Ga2B2AsP3 (Pm), lattice parameters set to Al2B2AsP3 values
functional: SevenNet-l3i5 (machine-learned potential)
remark: without LO-TO splitting
ω_max(Γ): 673 cm-1

Cu5Au3 (Cmmm), under 12 GPa
functional: r2SCAN
remark: without LO-TO splitting
ω_max(Γ): 241 cm-1

SnHgCu2Se3Te (Cm), -1.5% (010) biaxial strain
functional: PET-OMAD-S (machine-learned potential)
remark: without LO-TO splitting
ω_max(Γ): 220 cm-1

Zr3N2 (R-3m), ε_[1-100] = +1.2%, uniaxial
functional: PBEsol
remark: without LO-TO splitting
ω_max(Γ): 488 cm-1

NiPdMg2 (P4/mmm)
functional: HSE06
remark: without LO-TO splitting
ω_max(Γ): 320 cm-1

LiCu4I5 (R-3m)
functional: PET-OMat-S (machine-learned potential)
remark: without LO-TO splitting
ω_max(Γ): 254 cm-1

ZnPbF6 (R-3)
functional: MACE-MPA-0 (machine-learned potential)
remark: without LO-TO splitting
ω_max(Γ): 499 cm-1

NiAs-type SnCu (P63/mmc), +2% biaxial strain in the (0001) plane
functional: HISS
remark: without LO-TO splitting
ω_max(Γ): 234 cm-1

ordered Mg0.5Zn0.5SnAs2 (I-4), +2% (100) biaxial strain
functional: PBEsol
remark: without LO-TO splitting
ω_max(Γ): 296 cm-1

Au2Ag (C2/m)
functional: SevenNet-l3i5 (machine-learned potential)
remark: without LO-TO splitting
ω_max(Γ): 142 cm-1

Ca3S2BrCl (Cm)
functional: PET-OMat-S (machine-learned potential)
remark: without LO-TO splitting
ω_max(Γ): 274 cm-1

Sc4SbTe4 (C2/m), ε_[001] = -2%, uniaxial
functional: PBEsol
remark: without LO-TO splitting
ω_max(Γ): 236 cm-1

CdZn3S3Se (R3m), +1.5% shear strain between [0001] and [11-20]
functional: PBEsol
remark: without LO-TO splitting
ω_max(Γ): 335 cm-1

fluorite-type NiSi2, +2.25% (110) biaxial strain
functional: HISS
remark: without LO-TO splitting
ω_max(Γ): 351 cm-1

Ca2ZnO3 (C2/m)
functional: MACE-MPA-0 (machine-learned potential)
remark: without LO-TO splitting
ω_max(Γ): 477 cm-1

HfZnMgO4 (Imma)
functional: r2SCAN
remark: without LO-TO splitting
ω_max(Γ): 686 cm-1

PtIrGe (F-43m)
functional: PBEsol
remark: without LO-TO splitting
ω_max(Γ): 248 cm-1

MgScCu2 (Fm-3m)
functional: HSE06
remark: without LO-TO splitting
ω_max(Γ): 268 cm-1

PbZn3SSe3 (Cm)
functional: PBEsol
remark: without LO-TO splitting
ω_max(Γ): 328 cm-1

ZnLaSi (P6_3/mmc)
functional: r2SCAN
remark: without LO-TO splitting
ω_max(Γ): 325 cm-1

LaSrBa10 (I4/mmm)
functional: PBEsol
remark: without LO-TO splitting
ω_max(Γ): 90 cm-1

ordered InP0.25As0.25Sb0.5 (P-42m)
functional: PBEsol
remark: without LO-TO splitting
ω_max(Γ): 278 cm-1

LaYRhGe (Amm2)
functional: PBEsol
remark: without LO-TO splitting
ω_max(Γ): 196 cm-1

PbAg2S2 (P-3m1)
functional: r2SCAN
remark: without LO-TO splitting
ω_max(Γ): 247 cm-1

β-ZrSi (Cmcm), +2.4% uniaxial strain along [010], other dimensions held
functional: PBEsol
remark: without LO-TO splitting
ω_max(Γ): 394 cm-1

HfSiO4 (I4_1/amd), under 5 GPa
functional: r2SCAN
remark: without LO-TO splitting
ω_max(Γ): 1060 cm-1
observed: HfSiO4 (I41/amd) at ambient pressure: highest zone-centre phonon = 1022 cm⁻¹ (powder, Raman spectroscopy)

Ti5MoAu2 (P-4m2)
functional: PBEsol
remark: without LO-TO splitting
ω_max(Γ): 332 cm-1

AsNbO4 (Cmc2_1)
functional: SevenNet-l3i5 (machine-learned potential)
remark: without LO-TO splitting
ω_max(Γ): 842 cm-1

ScTiIr2 (Cmmm)
functional: PBEsol
remark: without LO-TO splitting
ω_max(Γ): 307 cm-1

ordered Mg0.25Cd0.75S0.5Se0.5 (R3m)
functional: PBEsol
remark: without LO-TO splitting
ω_max(Γ): 355 cm-1

β-V2O5, -1.2% (001) biaxial strain
functional: r²SCAN+D3(BJ)
remark: without LO-TO splitting
ω_max(Γ): 1106 cm-1
observed: unstrained V2O5 (P21/m): highest zone-centre phonon = 1017 cm⁻¹ (powder, Raman spectroscopy)

CuRbTe (P6_3/mmc)
functional: BEEF-vdW
remark: without LO-TO splitting
ω_max(Γ): 145 cm-1